First-principles data

La3Ni (space group Pnma)
functional: r2SCAN
formation enthalpy: -0.17 eV atom⁻¹
experimental value: formation enthalpy = -0.135 eV/atom

monoclinic AlNbO₄, element: Nb
functional: PBEsol+U+V
average linear-response Hubbard U: 4.02 eV
mean extended Hubbard parameter V for metal–ligand pairs (linear response): 1.01 eV
PBEsol+U+V d-orbital weight at the VBM: 1 %

antiperovskite Mn₃GaC
functional: optB86b-vdW
remark: the magnetic order is undecided
largest atom-resolved magnetic moment: 1.21 Bohr magnetons
magnetization: 0.86 T
abs((N_↑ − N_↓)/(N_↑ + N_↓)) at EF: 41 %
energy change from FM to the most stable non-FM ordering: 4 meV per magnetic atom
experimental value: ordered moment = 1.8 μB (for Mn, neutron diffraction), saturation moment per atom = 0.852 μB (cubic perovskite, ferromagnetic cubic phase)

BaSn₃S₄ (space group Pm, #6)
functional: r2SCAN
calculated smallest valence-to-conduction band separation at the same k-point: 1.10 eV

CsAsBr₄ (space group P-1, #2)
functional: r2SCAN+rVV10
ρ_calc: 4.40 g/cc
E_hull (compound itself excluded from the hull): 29 meV/atom
E_coh: 2.67 eV atom⁻¹

IrP₃O₉ (space group P-1, #2)
functional: r2SCAN
depth of the hole polaron level: 1.21 eV
self-trapping energy EST of a hole: 0.546 eV

Nd₂Rh₄In₃ (space group Cmce, #64), (101) face
functional: r2SCAN
surface energy γ: 1.27 J/m^2

Ba3SrTi4O12 (space group I4mm), Al on Ti's site
functional: r2SCAN, against HSE06's band edges
defect donor level below the conduction band edge: 2.77 eV
deepest defect transition level, from the nearer of the VBM and CBM: 0.56 eV
acceptor level above the VBM: 0.56 eV

SmIr2Si2 (space group I4/mmm)
functional: r2SCAN
ΔE for the lowest-energy site swap of two unlike atoms: 3.39 eV

Y₂ReAl₃ (space group P6₃/mmc, #194)
functional: r2SCAN+rVV10
volume: 19.4 Å3/atom

YInO3 (space group Pnma)
functional: HSE06
calculated bandgap: 4.30 eV
experimental value: YInO3 (P63cm): band gap = 3.8 eV (powder, diffuse reflectance edge)

AgZnInTe3 (space group C2221), (110) surface
functional: r2SCAN+rVV10
surface energy γ: 0.47 J/m^2

Pt3Ga7 (space group Im-3m)
functional: r2SCAN
ρ_calc: 10.48 g/cc
E_hull (compound itself excluded from the hull): 9 meV/atom
E_coh: 4.24 eV atom⁻¹
total density of states (TDOS) at EF: 0.23 per eV per atom

LaPd5P2 (space group Immm), (110) surface
functional: r2SCAN
work function Φ: 3.53 eV

Zr₂CuGe₄ (space group Cmcm, #63), (010) face
functional: r2SCAN
surface energy γ: 1.35 J/m^2

Sc₂Rh₅Si (space group Pbam, #55)
functional: r2SCAN
ρ_calc: 9.06 g/cc
E_hull (compound itself excluded from the hull): -34 meV/atom
E_coh: 5.92 eV atom⁻¹
total density of states (TDOS) at EF: 0.51 per eV per atom

LaYO₂ (space group R-3m, #166)
functional: r2SCAN
surface energy of the most stable facet and termination: 0.73 J/m^2
electron work function for the energetically most favorable surface orientation and termination: 2.87 eV

Pd7Ag2 (space group P-31m), (0001) surface
functional: RPBE
work function Φ: 5.10 eV

SrZn₂O₃ (space group Pnma, #62)
functional: r2SCAN
volume: 13.8 Å3/atom

Cu₂MgO₄ (space group I4₁/amd, #141), (001) face
functional: r2SCAN
surface energy γ: 0.79 J/m^2

Mg2AgAl (space group Cmcm), (001) surface
functional: r2SCAN
F adsorption energy (r2SCAN): -2.051 eV

TcFe₁₂ (space group R-3, #148), (21-31) face
functional: r2SCAN
surface energy γ: 2.68 J/m^2

GaAl₃N₄ (space group Pm, #6)
functional: evGW0
calculated bandgap: 5.72 eV
experimental value: GaAl3N4 (alloy, P63mc): band gap = 5.2 eV (film, doped, 295 K, photoluminescence)

GaAlSb2 (space group R3m), neutral Ga vacancy, Ga-rich
functional: PBEsol
defect formation enthalpy ΔHf: 2.09 eV